DFT results

Within PET-OMAD-S (machine-learned potential), cubic BaNbO3 (biaxial ε_∥ = +2%, (110) plane) is found to have a cell volume per atom of 13.9 Å^3/atom. Experimentally, unstrained BaNbO3 (Pm-3m) has a volume of 13.18 Å³/atom (diffraction).

In3 Ni4 Sb1 Sn2 [P3m1] (biaxial ε_∥ = -2.4%, (0001) plane) was studied in r2SCAN, where its cell volume per atom equals 18.2 Å^3/atom.

O6 Ta1 Ti2 [P-31m] (ordered P-31m structure with 67% unlike-atom pairs) was studied in MACE-MPA-0 (machine-learned potential), where its cell volume per atom equals 10.9 Å^3/atom.

Within r2SCAN+D3(BJ), Nb1 Se1 Ti1 [P4/nmm] is found to have a cell volume per atom of 18.2 Å^3/atom.